crystal; symmetry; system; theory; remark; result; experiment
monoclinic Pd₇Au₅; C2/m; (100) slab, 12.8 Å thick film; DFT (r2SCAN); -; density of states within about 0.2 eV of the Fermi level 1.184 states/eV per atom; -
orthorhombic In₂VO₅; Cmcm; (001) slab, 15.4 Å thick film; r2SCAN+D3(BJ)-ATM; -; surface energy 0.9 J/m2; -
2H-WS2; P63/mmc; Zn substituting for W, 1 in 8; r2SCAN+rVV10; doubtful: the moment doesn't fit the electron count, so bands are partly filled on this k-mesh; "calculated widest gap near the Fermi level 0.274 eV; calculated gap between filled and empty levels 0.000 eV"; WS2 (layered van der Waals crystal, P63/mmc): band gap = 1.4 eV (300 K, ionic liquid-gated ambipolar transistor transfer curves)
monoclinic HfV₂O₆; C2/m; (110) slab, 6.5 Å thick film; DFT-PBEsol; -; largest spin moment on one atom 0.977 μB; -
Sr3Bi2O; Cmcm; -; DFT-PBEsol; -; elastic Debye temperature 190.2 K; -
monoclinic Fe₂Bi₃SbF₁₆; Cm; -; PET-OMat-S (machine-learned potential); -; bulk modulus 44 GPa; -
FeAs4; C2/m; (001) surface, 9.3 Å film; PBEsol+DMFT; -; "largest lasting moment of a d shell in the paramagnet 0.260 μB; largest instantaneous moment of a d shell 1.673 μB; mass enhancement of the quasiparticles 1.235"; -
SrTe; P63/mmc; (10-10) surface, 4.0 Å film; HISS+SOC; -; calculated band gap 2.6 eV; bulk SrTe (Fm-3m): smallest direct gap = 3.6 eV (optical spectroscopy)